Q: What does hybrid DFT (HSE06) give for CsAuC2 [P42/mmc]?
A: The wavenumber of the lowest-lying optical phonon at the Brillouin zone centre (negative if imaginary) is 18.84 1/cm.

Task: estimate the DFT (r2SCAN) result for NaMg2AlSeS3 [Cm] (+2% (010) biaxial strain) (remark: doubtful).
Answer: hole effective mass (harmonic mean over directions) 1.906 mₑ

Q: What does DFT (PBEsol) give for NbV5 [P-3m1]?
A: The atomic volume is 14 A^3/atom.

Task: estimate the WC result for Cu6Ga2BiSb [P-6m2] (remark: doubtful).
Answer: D(E) averaged from about 0.2 eV below to about 0.2 eV above EF 0.425 states/eV per atom

Task: estimate the DFT (r2SCAN) result for Pb3Hg2SSe4 [R3m].
Answer: hole effective mass (harmonic mean over directions) 0.475 mₑ

Task: estimate the mBEEF result for Mg4GaPb5 [P4/mmm] (lattice fixed to that of Mg4GaSn5).
Answer: D(E) averaged from about 0.2 eV below to about 0.2 eV above EF 0.378 states/eV per atom

Task: estimate the DFT (PBEsol) result for LaNi2Si2N [P4/mmm].
Answer: D(E) averaged from about 0.4 eV below to about 0.4 eV above EF 0.466 states/eV per atom

Q: What does SCAN give for C4O2Se4 [P21/c] (remark: doubtful: it includes the strain energy of another functional's geometry)?
A: The E_f is 0.0 eV per atom.

Q: What does r2SCAN+rVV10 give for Sc2Se2S [R3m]?
A: The E_f is -2.0 eV per atom.

Q: What does rev-vdW-DF2 give for MgSnSi2O6 [R3] (R3 order with 100% unlike pairs)?
A: The atomic volume is 13 A^3/atom.

Task: estimate the DFT-LDA result for GaAlTe2 [P-6m2] (remark: doubtful: the gap is so narrow that the bands may be inverted).
Answer: CBM effective mass 0.43 mₑ

Q: What does DFT (PBEsol) give for Pb3GeHg2Te6 [Cmmm]?
A: The atomic volume is 30 A^3/atom.

Q: What does TASK give for Rb2CdGeSe4 [I-4] (+3% shear strain between [100] and [001])?
A: The computed energy band gap is 2.8 eV.

Q: What does mTASK give for GeBiTe3 [P-31m]?
A: The CBM effective mass is 0.22 mₑ.

Task: estimate the MACE-MPA-0 (machine-learned potential) result for Sc9Al3N2 [P-3m1] (under 4 GPa).
Answer: atomic volume 18 A^3/atom

Task: estimate the HSE12s result for Sc2Ni6B [Fm-3m] (+0.8% uniaxial deformation along [110]).
Answer: D(E) averaged from about 0.2 eV below to about 0.2 eV above EF 0.528 states/eV per atom, E_strained − E_unstrained -2.184 meV atom⁻¹ and axial stress under uniaxial loading (tensile positive) -1.645 GPa

In the lab, YCu (Pm-3m) shows a formation enthalpy of -39 kJ/mol.
Task: estimate the optB88-vdW result for YCu [Cmcm].
Answer: E_f -0.3 eV per atom

Task: estimate the HISS result for C3H3BrN2O3 [P21/m] (-0.5% (001) biaxial strain).
Answer: computed energy band gap 4.7 eV

Task: estimate the rev-vdW-DF2 result for Pt2Ta2SSe7 [P3m1].
Answer: computed energy band gap 0.0 eV

Task: estimate the DFT (r2SCAN) result for In3GaTe2S2 [F222] (under 1.5 GPa).
Answer: lattice parameter along the a axis 6.901 angstrom, unit-cell edge length b 11.18 angstrom, c-axis lattice parameter 11.41 angstrom, ρ_calc 5.531 g/cm^3, mean distance to the closest neighbouring atom 2.791 angstrom and minimum first-shell distance around Ga 3.367 angstrom

Q: What does r2SCAN+rVV10 give for VNi2Al [P4/mmm]?
A: The atomic volume is 12 A^3/atom.

When SiS2 (Ibam) is measured, the formation enthalpy is -250.6 kJ/mol (298 K).
Q: What does RPA@r2SCAN give for CdI2-type SiS2?
A: The E_f is -0.8 eV per atom.

Q: What does SevenNet-l3i5 (machine-learned potential) give for Mn5RuFe4 [P4/mmm] (remark: doubtful: it relaxed to a cell whose proportions differ from the given one's by over 8%)?
A: The bulk modulus is 184 GPa.

Task: estimate the DFT (r2SCAN) result for YSc2InC [P4/mmm].
Answer: ρ_calc 4.962 g/cm^3, mean distance to the closest neighbouring atom 2.511 angstrom, lattice parameter along the a axis 4.587 angstrom, c-axis lattice parameter 4.861 angstrom and average nearest-neighbor distance at the 12-coordinate In site 3.309 angstrom